DFT results

With optB86b-vdW, we obtain for Mg2Be2SeTe3 (R3m) a heat of formation of -0.68 eV per atom.
Calculations on TiNiIrSn (I-4m2) (on the lattice of TiIrRhSn) with HSE06 yield a net magnetization of 0.25 μB per atom.
Calculations on Ga2ZnAuLa (I-4m2) (same cell size and shape as LaCuZnGa2) with LAK yield a N(E) within ~0.2 eV of EF of 0.317 states/eV per atom.
Calculations on Sc4Sr3O9 (R3) with PBEsol yield a lowest ω_opt(Γ) (< 0 if imaginary) of 52.93 1/cm, an average high-frequency dielectric constant of 4.392, a n_avg (long-wavelength limit, mean over directions) of 2.096 and an optical birefringence (extraordinary minus ordinary) of 0.051.
With WC, we obtain for GaVHf (P4/nmm) a N(E) within ~0.4 eV of EF of 0.854 states/eV per atom.
Calculations on Ga2Co (P4/mmm) ((110) in-plane biaxial strain of +2%) with rev-vdW-DF2 yield a N(E) within ~0.2 eV of EF of 0.579 states/eV per atom, an average band velocity magnitude at EF of 5.024 10⁵ m/s, a strain energy of 7.529 meV atom⁻¹ and an average in-plane stress (σxx + σyy)/2 (tensile > 0) of 4.176 GPa.
Calculations on GaAgSTe (I212121) with SevenNet-l3i5 (machine-learned potential) yield a mean atomic volume of 26.7 Å^3/atom.
Calculations on In5AgLa (P4/mmm) with WC yield a heat of formation of -0.29 eV per atom.
With r²SCAN, we obtain for B20 AlPt (P213) ((111) in-plane biaxial strain of -1.6%) a lowest ω_opt(Γ) (< 0 if imaginary) of 102.2 1/cm.
Calculations on LaTe2 (C2/m) (+1.5% axial strain in the [100] direction) with MACE-MPA-0 (machine-learned potential) yield a mean atomic volume of 36.8 Å^3/atom. Measurements on unstrained LaTe2 (P4/nmm) find a volume of 31.74 Å³/atom (diffraction).
Calculations on HgCu2GeSSe3 (Cm) with r²SCAN yield a heat of formation of -0.32 eV per atom.
Calculations on Au4Ga3 (I4/mmm) (on the lattice of Au4Al3) with HSE06 yield a N(E) within ~0.2 eV of EF of 0.191 states/eV per atom.
Calculations on AlInO3 (Cmc21) with r²SCAN+D3(BJ) yield a lowest ω_opt(Γ) (< 0 if imaginary) of 79.68 1/cm.
Calculations on Zn3V2Nb (C2/m) with PET-OMAD-S (machine-learned potential) yield a lowest ω_opt(Γ) (< 0 if imaginary) of 145.3 1/cm.
With GFN1-xTB (tight binding), we obtain for Mo3S3Se2Te (P3m1) (remark: doubtful: it relaxed to a cell whose proportions differ from the given one's by over 8%) a stiffness matrix element C13 of 15.72 GPa, a stiffness matrix element C33 of 105.3 GPa, a stiffness matrix element C44 of 14.06 GPa and a ν_VRH of 0.251.
With optB86b-vdW, we obtain for AgCuP (F-43m) a mean atomic volume of 16.1 Å^3/atom.